Simulation summary

We ran MACE-MPA-0 (machine-learned potential) on GeSb2Te4 (I-4m2) and found that its cell volume per atom is 32.1 Å^3/atom.
We ran GGA-PBEsol on ScCu2GaO4 (P-31m) and found that its cell volume per atom is 11.7 Å^3/atom.
When ScBN2 (No. 156) (at 5 GPa) is calculated with PET-OMAD-S (machine-learned potential), the cell volume per atom is 9.6 Å^3/atom.
We ran PET-OMat-S (machine-learned potential) on ordered IrGe0.5Si0.5 (No. 31) and found that its cell volume per atom is 15.3 Å^3/atom.
We ran PBE+D3(BJ) on Pt3SSe5 (No. 146) ((0001)-plane biaxial strain: +3%) and found that its cell volume per atom is 19.8 Å^3/atom.
We ran GGA-PBE on hexagonal-diamond Ge (P63/mmc) and found that its cell volume per atom is 24.1 Å^3/atom. In experiments on Ge (Fd-3m), the volume is 22.63 Å³/atom (298 K, diffraction).
We ran PET-MAD-S 1.6 (machine-learned potential) on LaTaN2O (No. 69) (-1% strain applied along the [010] axis) and found that its cell volume per atom is 13.0 Å^3/atom.
When Mg2PBr (No. 160) ((11-20)-plane biaxial strain: -1%) is calculated with SevenNet-0 (machine-learned potential), the cell volume per atom is 27.1 Å^3/atom.
We ran GGA-PBE on the Cr-Fe-Ni compound CrFeNi2 (No. 47) ((001)-plane biaxial strain: -1.6%) and found that its cell volume per atom is 11.1 Å^3/atom.
When hexagonal YPdAl ((11-20)-plane biaxial strain: -3%) is calculated with PET-OMAD-S (machine-learned potential), the cell volume per atom is 18.9 Å^3/atom.
We ran LDA on ordered Mg0.5Zn0.5Se (No. 160) and found that its cell volume per atom is 23.3 Å^3/atom.
When KPb2AsF2 (P-6m2) (at 2 GPa) is calculated with MACE-MPA-0 (machine-learned potential), the cell volume per atom is 23.6 Å^3/atom.